First-principles data

| formula | space group | case | expt. | theory | formation energy [eV/atom] |
|---|---|---|---|---|---|
| AgAl2 | No. 225 | - | - | DFT-r2SCAN | 0.0 |
| Ni3PdSi4 | No. 6 | - | - | DFT-r2SCAN | -0.5 |
| calcium-ferrite-type CaGa2O4 | Pnma | - | - | DFT-r2SCAN | -2.4 |
| Ti3Mo4C7 | R3m | - | - | DFT-r2SCAN | -0.6 |
| KAgSe2 | No. 127 | - | - | r2SCAN+rVV10 | -0.6 |
| ScRhSn | No. 189 | - | - | DFT-r2SCAN | -0.9 |
| DyTa3S6 | No. 182 | - | - | DFT-r2SCAN | -1.6 |
| Ga19P7Se13 | No. 8 | - | - | r2SCAN+rVV10 | -0.6 |
| Ca2Pd2Zn | No. 71 | - | - | DFT-r2SCAN | -0.7 |
| Ti2N | Fd-3m | - | Ti2N (P42/mnm): formation enthalpy = -397.4 kJ/mol (handbook value quoted as experimental) | DFT-r2SCAN | -1.4 |
| Mg2Ga2Sb2TeSe | No. 6 | - | - | r2SCAN+rVV10 | -0.6 |
| AlGeSe3 | R-3 | - | - | rev-vdW-DF2 | -0.5 |
| TiO2 | No. 12 | - | TiO2 (phase not stated): formation enthalpy = -218 kcal/mol (291 K, crystalline) | B3LYP | -3.3 |
| TlGdTi2O6 | No. 26 | - | - | DFT-r2SCAN | -3.0 |
| CaC5 | C2/m | no spin | - | DFT-r2SCAN | 0.0 |
| NiPt3O4 | No. 65 | - | - | r2SCAN+U | -0.7 |
| Tl4BaTe3 | No. 130 | - | - | r2SCAN+rVV10 | -0.8 |
| Zr5PtPb2 | I4/mcm | - | - | DFT-r2SCAN | -0.5 |
| Sb3AsS6 | No. 26 | - | - | r2SCAN+rVV10 | -0.3 |
| Fe2O3 | No. 36 | - | Fe2O3 (R-3c): formation enthalpy = -822.16 kJ/mol (298 K) | r2SCAN+U | -1.6 |
| Sc2WB6 | No. 194 | - | - | DFT-r2SCAN | -0.8 |
| Cs2GeCl3F | No. 62 | - | - | DFT-r2SCAN | -2.0 |
| In2Te3 | P63mc | - | In2Te3 (β, F-43m): formation enthalpy = -199 kJ/mol | optB86b-vdW | -0.2 |
| Sr2AgCu2V3O12 | No. 88 | - | - | DFT-r2SCAN | -2.3 |
| AcPaO4 | No. 166 | - | - | DFT-r2SCAN | -3.9 |
| Bi2Zr2O7 | No. 19 | - | - | DFT-r2SCAN | -2.6 |
| AlTi3Si3O12N | No. 146 | - | - | DFT-r2SCAN | -3.0 |
| CuFe6Ga2Ge2Te6 | No. 164 | - | - | DFT-r2SCAN | -0.1 |
| Y2Mg2Ru | No. 139 | - | - | DFT-r2SCAN | -0.2 |
| ZnAl2Zr7N11 | No. 6 | - | - | DFT-r2SCAN | -1.6 |
| AlB2-type ThAl2 | - | - | formation enthalpy = -140 kJ/mol (298 K, direct synthesis calorimetry) | DFT-PBEsol | -0.4 |
| MgGa2Se4 | No. 166 | - | - | r2SCAN+rVV10 | -0.9 |